{"formula": "RbPaO₃", "sg": "Pm3̄m", "xc": "r2SCAN meta-GGA", "magnetic moment [μB/atom]": 0.00}
{"formula": "NaLiS", "sg": "P4/nmm", "xc": "r2SCAN meta-GGA", "magnetic moment [μB/atom]": 0.00}
{"formula": "HgCd₂Te₃", "sg": "Imm2", "xc": "HSE06+D3", "magnetic moment [μB/atom]": 0.00}
{"formula": "GeSb3S6", "sg": "R3", "xc": "r2SCAN+rVV10", "magnetic moment [μB/atom]": 0.00}
{"formula": "LiMgZr", "sg": "P4/nmm", "xc": "r2SCAN meta-GGA", "magnetic moment [μB/atom]": 0.00}
{"formula": "CsPt₂Se₃", "sg": "R3̄m", "xc": "r2SCAN meta-GGA", "magnetic moment [μB/atom]": 0.00}
{"formula": "Mg₃₀CdZnO₃₂", "sg": "P4/mmm", "xc": "r2SCANh", "magnetic moment [μB/atom]": 0.00}
{"formula": "ThCo₂Al₁₀", "sg": "Cmcm", "xc": "r2SCAN meta-GGA", "magnetic moment [μB/atom]": 0.00}
{"formula": "Pb₂Sb₂Te₄S", "sg": "P3̄m1", "xc": "r2SCAN+rVV10", "magnetic moment [μB/atom]": 0.00}
{"formula": "ordered Ag₂Te₀.₅Se₂.₅", "sg": "P1", "xc": "r2SCAN meta-GGA", "magnetic moment [μB/atom]": 0.00}
{"formula": "YFe3", "sg": "R-3m", "xc": "r2SCAN meta-GGA", "magnetic moment [μB/atom]": 1.62, "expt.": "saturation moment per atom 1.33 μB (2 K, SQUID magnetometry)"}
{"formula": "Sr₂Cu₂ZnO₂S₂", "sg": "I4/mmm", "xc": "HSE06 hybrid DFT", "magnetic moment [μB/atom]": 0.00}
{"formula": "cesium hexafluoroplatinate(IV) (Cs₂PtF₆)", "sg": "P3̄m1", "xc": "r2SCAN+rVV10", "magnetic moment [μB/atom]": 0.00}
{"formula": "Y₂MnFeO₆", "sg": "P2₁/c", "xc": "r2SCAN meta-GGA", "remark": "the magnetic order is undecided", "magnetic moment [μB/atom]": 0.10}
{"formula": "Nd₂Mg", "sg": "Cmcm", "xc": "r2SCAN meta-GGA", "remark": "4f moments left out; the magnetic order is undecided", "magnetic moment [μB/atom]": 0.05}
{"formula": "Ba₂InPb", "sg": "Amm2", "xc": "r2SCAN+rVV10", "remark": "the magnetic order is undecided", "magnetic moment [μB/atom]": 0.12}
{"formula": "Ge₂Se", "sg": "Cmcm", "xc": "r2SCAN+D4", "magnetic moment [μB/atom]": 0.00}
{"formula": "Ca3SbBO3", "sg": "P63/mmc", "xc": "r2SCAN+rVV10", "magnetic moment [μB/atom]": 0.00}
{"formula": "Ti₃SnO₈", "sg": "P2/m", "xc": "HSE06 hybrid DFT", "magnetic moment [μB/atom]": 0.00}
{"formula": "Sr₄NiZn₃", "sg": "Pm", "xc": "r2SCAN meta-GGA", "remark": "the magnetic order is undecided", "magnetic moment [μB/atom]": 0.01}
{"formula": "zinc blende cadmium telluride", "xc": "HSEsol", "magnetic moment [μB/atom]": 0.00}
{"formula": "TiSn2O6", "sg": "P42/mnm", "xc": "r2SCAN meta-GGA", "magnetic moment [μB/atom]": 0.00}
{"formula": "Ti₃ON", "sg": "Pm", "xc": "r2SCAN meta-GGA", "magnetic moment [μB/atom]": 0.00}
{"formula": "NaAsS₂", "sg": "P2₁/c", "xc": "r2SCAN+rVV10", "magnetic moment [μB/atom]": 0.00}